Simulation summary

Sb2SeS2 (C2/m) was studied in r2SCAN+rVV10, where its K_0 equals 24 GPa.

CaSiTeO6 (P6_322) was studied in DFT-r2SCAN, where its K_0 equals 130 GPa.

Within DFT-r2SCAN, ScHfZr2N4 (R-3m) is found to have a K_0 of 253 GPa.

Within r2SCAN+rVV10, HgBe3I6 (R-3) is found to have a K_0 of 17 GPa.

AgSi2P3 (Cc) was studied in DFT-r2SCAN, where its K_0 equals 93 GPa.

Li2SiS3 (Cmc2_1) was studied in r2SCAN+rVV10, where its K_0 equals 41 GPa.

Within DFT-PBEsol, the calcium osmium germanide CaOs2Ge2 (I4/mmm) is found to have a K_0 of 135 GPa.

CuTiSe2 (P21/m) was studied in DFT-r2SCAN, where its K_0 equals 56 GPa.

In the lab, As2Te3 (C2/m) shows a bulk modulus of 24 GPa (powder, high-pressure X-ray diffraction). As2Te3 (Pnma) was studied in r2SCAN+rVV10, where its K_0 equals 24 GPa.

the W-Ni-Pt compound W3Ni4Pt2 (C2/m) was studied in DFT-r2SCAN, where its K_0 equals 288 GPa.

Within r2SCAN+rVV10, Ti2CuHg2 (I4/mmm) is found to have a K_0 of 110 GPa.

Mg17Zn12 (I-43m) was studied in DFT-r2SCAN, where its K_0 equals 54 GPa.

In the lab, CaIrO3 (Pnma) shows a bulk modulus of 198 GPa (single crystal, single-crystal compression to 8 GPa). Within DFT-r2SCAN, orthorhombic perovskite CaIrO3 is found to have a K_0 of 194 GPa.

Within DFT-r2SCAN, the lithium yttrium silver selenide Li3Y4AgSe8 (R-3m) is found to have a K_0 of 48 GPa.

Zr5MnSi3 (P-62m) was studied in DFT-r2SCAN, where its K_0 equals 127 GPa.

Within DFT-r2SCAN, the Pd-Bi compound PdBi3 (Im-3) is found to have a K_0 of 65 GPa.

Within DFT-PBEsol, the V-Sn compound VSn3 (P4_2/mnm) is found to have a K_0 of 84 GPa.

Within DFT-r2SCAN, the iron tantalum nitride FeTa2N3 (P6_3/mmc) is found to have a K_0 of 309 GPa.

KWO3F (P-6) was studied in DFT-r2SCAN, where its K_0 equals 31 GPa.

the strontium lanthanum copper oxide SrLa2Cu2O7 (I4/mmm) was studied in DFT-r2SCAN, where its K_0 equals 157 GPa.

Within DFT-r2SCAN, the Li-Co-Al compound Li2Co3Al4 (I4/mmm) is found to have a K_0 of 64 GPa.

the thallium copper scandium sulfide Tl5Cu4Sc10S20 (Cmcm) was studied in r2SCAN+rVV10, where its K_0 equals 67 GPa.

the barium beryllium zirconium oxide Ba2Be2ZrO6 (C2/m) was studied in DFT-r2SCAN, where its K_0 equals 111 GPa.

LiZn7Ni7AlO16 (R3m) was studied in r2SCAN+U, where its K_0 equals 194 GPa.

Within DFT-r2SCAN, the indium hafnium nitride In3Hf6N4 (P-6m2) is found to have a K_0 of 161 GPa.

Within DFT-r2SCAN, CsBaHO (F-43m) is found to have a K_0 of 23 GPa.

Al8O7Cl8 (Pmm2) was studied in r2SCAN+rVV10, where its K_0 equals 50 GPa.

Within r2SCAN+rVV10, the magnesium telluride MgTe (R-3) is found to have a K_0 of 26 GPa.

Within r2SCAN+D4, Bi5Mo2O11Cl5 (P-1) is found to have a K_0 of 43 GPa.

Within DFT-r2SCAN, hexagonal Y3Ge5 (P-62c) is found to have a K_0 of 82 GPa.

Within DFT-r2SCAN, Hf16AgC12S8 (R3m) is found to have a K_0 of 91 GPa.

Within DFT-r2SCAN, the calcium magnesium nitride CaMg2N2 (P-3m1) is found to have a K_0 of 111 GPa.